Computed values

Ni6FeMn (Fm-3m), -1.5% biaxial strain in the (001) plane
functional: GGA-PBEsol
mass per unit volume: 9.086 g/cc
average nearest-neighbor distance: 2.438 Å
minimum first-shell coordination distance d_min of Mn: 2.438 Å
largest Mn–ligand distance in the first coordination shell: 2.477 Å
(001) out-of-plane strain: 1.651 %

cubic spinel Rh2CuO4
functional: PET-OMat-S (machine-learned potential)
cell volume per atom: 11.3 Å³/atom
experimental value: Rh2CuO4 (I41/amd): volume 10.76 Å³/atom (295 K, diffraction)

Pd5Cu3 (I4/mmm)
functional: GGA-PBE
E_form: -0.08 eV/atom

magnesium (Im-3m)
functional: GGA-PBEsol
remark: doubtful
⟨v_F⟩: 11.27 10⁵ m/s
ΔE relative to P63/mmc: 15.70 meV per atom

ordered In0.5Ga0.5Sb (P3m1), +2% uniaxial strain along [11-20], other dimensions held
functional: PBE+D3
energy relative to the unstrained structure: 3.083 meV per atom
axial stress under uniaxial loading (tensile positive): 1.458 GPa

InKBr2 (P-3m1)
functional: rSCAN
remark: doubtful: it includes the strain energy of another functional's geometry
E_form: -1.40 eV/atom

ruthenium tetroxide (C2/c), at 8 GPa
functional: r2SCAN+D3(BJ)
cell volume per atom: 11.7 Å³/atom

ZrTiSiGe (Pm), at 4 GPa
functional: GGA-PBEsol
lattice parameter a: 2.918 Å
lattice parameter b: 3.752 Å
cell length c: 5.903 Å
mass per unit volume: 6.248 g/cc
average nearest-neighbor distance: 2.625 Å
minimum first-shell coordination distance d_min of Ge: 2.639 Å

antimony (P6_3/mmc)
functional: PBE+D3(BJ)
cell volume per atom: 25.8 Å³/atom
experimental value: volume 25.11 Å³/atom (diffraction)

VHfO4 (P4/mmm), at 9 GPa
functional: GGA-PBE
total magnetic moment per atom: 0.17 Bohr magnetons per atom

TiZrS2Se2 (P3m1), -1.5% biaxial strain in the (0001) plane
functional: PBE+D3(BJ)-ATM
theoretical band-gap energy: 0.00 eV

CuZr2 (I4/mcm)
functional: GGA-PBEsol
cell volume per atom: 18.3 Å³/atom
experimental value: CuZr2 (I4/mmm): volume 19.33 Å³/atom (diffraction)